Simulation summary

Q: What does HSE06 give for GeSi3O8 (P3221)?
A: The theoretical least direct gap is 7.03 eV and the theoretical band gap with spin-orbit coupling is 6.97 eV.

Task: estimate the HSE06 result for silicon disulfide (P42/mcm).
Answer: theoretical least direct gap 4.89 eV, density 1.46 g/cm³ and energy above competing phases -441 meV/atom
Experiment gives SiS2 (orthorhombic, Ibam) a density of 2.04 g/cm³.

Task: estimate the HSE06 result for Y4Zr3O12 (P-1).
Answer: theoretical least direct gap 5.96 eV and theoretical band gap with spin-orbit coupling 5.83 eV

Task: estimate the r2SCAN result for Mg2InSbSe2 (Imm2).
Answer: theoretical least direct gap 1.57 eV

Task: estimate the HSE06 result for AgCuAl2Se4 (I-42m).
Answer: theoretical least direct gap 1.76 eV, density 4.83 g/cm³ and energy above competing phases 34 meV/atom

Task: estimate the HSE06 result for Pd2HfS6 (P-3m1).
Answer: theoretical least direct gap 1.55 eV

Q: What does HSE06 give for CuAsTe2 (Pnma)?
A: The theoretical least direct gap is 0.84 eV.

Task: estimate the HSE06 result for Be2Si6H11 (P-1).
Answer: theoretical least direct gap 3.35 eV

Task: estimate the HSE06+D3 result for IOCl (R-3).
Answer: theoretical least direct gap 3.03 eV, density 3.87 g/cm³ and energy above competing phases 99 meV/atom

Q: What does HSEsol give for LaZn3Sb3 (R-3)?
A: The theoretical least direct gap is 0.58 eV, the theoretical band gap with spin-orbit coupling is 0.25 eV, the density is 6.28 g/cm³ and the energy above competing phases is 16 meV/atom.

Task: estimate the HSE06 result for Bi2VTe4 (R-3m).
Answer: theoretical least direct gap 1.24 eV

Task: estimate the r2SCAN result for Li2MgHgP2 (I-42d).
Answer: theoretical least direct gap 1.24 eV

Task: estimate the HSE06 result for CsRb5BaSi8O20 (Pc).
Answer: theoretical least direct gap 5.99 eV and theoretical band gap with spin-orbit coupling 5.96 eV

Q: What does HSE06+D3 give for PtAl2Te4 (I4/m)?
A: The theoretical least direct gap is 2.17 eV, the theoretical band gap with spin-orbit coupling is 1.77 eV, the density is 6.71 g/cm³ and the energy above competing phases is 117 meV/atom.

Task: estimate the HSE06 result for Ca2CdO2Cl2 (C2/m).
Answer: theoretical least direct gap 5.00 eV, density 3.47 g/cm³ and energy above competing phases -2 meV/atom

Task: estimate the r2SCANh result for Cs2RbHf3Ge3SbO16 (Pc).
Answer: theoretical least direct gap 5.21 eV, density 4.53 g/cm³ and energy above competing phases 22 meV/atom

Task: estimate the HSE06 result for BiScTe3 (R3m).
Answer: theoretical least direct gap 1.45 eV

Q: What does HSE06 give for Pb3SbF9 (P4/nmm)?
A: The theoretical least direct gap is 5.58 eV and the theoretical band gap with spin-orbit coupling is 5.08 eV.

Task: estimate the HSE06 result for AgScV2Te4 (P21/m).
Answer: theoretical least direct gap 1.54 eV, density 6.15 g/cm³ and energy above competing phases 36 meV/atom

Q: What does HSE06 give for Pt2SeI2 (I41/amd)?
A: The theoretical least direct gap is 2.12 eV and the theoretical band gap with spin-orbit coupling is 1.85 eV.

Q: What does r2SCAN+U give for HfVO3 (Pna21)?
A: The theoretical least direct gap is 2.50 eV.

Q: What does HSE06 give for LiCaCuSn2Te4 (R3m)?
A: The theoretical least direct gap is 1.20 eV, the theoretical band gap with spin-orbit coupling is 1.05 eV, the density is 5.51 g/cm³ and the energy above competing phases is 55 meV/atom.

Q: What does HSE06 give for cobalt monosulfide (P63mc)?
A: The theoretical least direct gap is 2.53 eV.

Task: estimate the HSE06 result for TeSe5 (P1).
Answer: theoretical least direct gap 1.81 eV and theoretical band gap with spin-orbit coupling 1.57 eV

Task: estimate the HSE06 result for Li3Ti4Pt4In3Sn (R3m).
Answer: theoretical least direct gap 1.47 eV

Task: estimate the HSE06 result for PbTe2 (Pa-3).
Answer: theoretical least direct gap 1.09 eV

Q: What does HSE06 give for LiGaGe2N4 (Pmn21)?
A: The theoretical least direct gap is 3.63 eV, the density is 5.28 g/cm³ and the energy above competing phases is 17 meV/atom.

Task: estimate the HSE06 result for phenakite (beryllium silicate).
Answer: theoretical least direct gap 7.94 eV
Experiment gives it a band gap of 8.5 eV (single crystal, 300 K, estimate from VUV reflection and luminescence excitation spectra).

Task: estimate the HSE06 result for ZnGa2SnN4 (I-4).
Answer: theoretical least direct gap 1.98 eV, theoretical band gap with spin-orbit coupling 1.98 eV, density 6.38 g/cm³ and energy above competing phases 30 meV/atom

Task: estimate the r2SCAN+U result for Cu3Ga2RhO6 (P63/mcm).
Answer: theoretical least direct gap 1.93 eV

Q: What does HSE06 give for Ba2Hf2Si3O12 (P213)?
A: The theoretical least direct gap is 6.24 eV.

Q: What does HSE06 give for LiCu3HfTiO6 (C2)?
A: The theoretical least direct gap is 2.84 eV and the density is 5.98 g/cm³.